{"formula": "Cd4Co", "sg": "I4/m", "case": "(001)-plane biaxial strain: +1.5%", "xc": "HSEsol", "density of states N(E) averaged over approximately E_F ± 0.2 eV [states/eV per atom]": 0.260, "strain-induced change in total energy [meV per atom]": 2.346, "average in-plane normal stress (+ tensile, − compressive) [GPa]": 1.290}
{"formula": "monoclinic AgCNS", "case": "under an applied pressure of 4 GPa", "xc": "HSE", "calculated band gap E_g [eV]": 2.97, "measured": "AgCNS (C2/c): band gap = 3.4 eV (powder, nanostructure, diffuse reflectance)"}
{"formula": "silicon(IV) oxide (SiO2)", "sg": "C2", "case": "(010)-plane biaxial strain: -0.8%", "xc": "SevenNet-0+D3(BJ) (machine-learned potential)", "strain-induced change in total energy [meV per atom]": 0.451, "average in-plane normal stress (+ tensile, − compressive) [GPa]": -0.585}
{"formula": "Hf2ZrN2", "sg": "R3m", "xc": "HSE", "remark": "doubtful: it includes the strain energy of another functional's geometry", "E_f [eV atom⁻¹]": -1.45}